Computed values

Q: What does HSE06 give for ZnHg5STe5 [P3m1]?
A: The theoretical electronic band gap is 0.00 eV.

Task: estimate the HSE06 result for CdI2-type FeBr2 (UUD spin structure) (remark: doubtful: the run may have ended in a false, metastable or unconverged electronic or spin state).
Answer: theoretical electronic band gap 0.00 eV

Q: What does HSE12s give for Hf4BP3 [Pm-3m] (1.5 GPa)?
A: The theoretical electronic band gap is 0.00 eV.

Q: What does r²SCAN give for GaCu8 [I4/mmm] (+1% axial strain in the [001] direction)?
A: The theoretical electronic band gap is 0.00 eV.

Q: What does LDA give for orthorhombic CdP2 ((100) biaxial strain, ε = -1%)?
A: The theoretical electronic band gap is 1.29 eV.
In experiments on unstrained CdP2 (P43212), the band gap is 2.06 eV (single crystal, 300 K).

Task: estimate the rSCAN result for BiGaSe2 [R-3m].
Answer: theoretical electronic band gap 0.00 eV

Q: What does HSE06+D3(BJ) give for ordered TiTaTe0.25Se0.75 [I4mm] (in the unit cell of Hf4Ta4TeSe3)?
A: The theoretical electronic band gap is 0.00 eV.

Task: estimate the OFR2 result for MnFe5In4 [P4/mmm].
Answer: theoretical electronic band gap 0.00 eV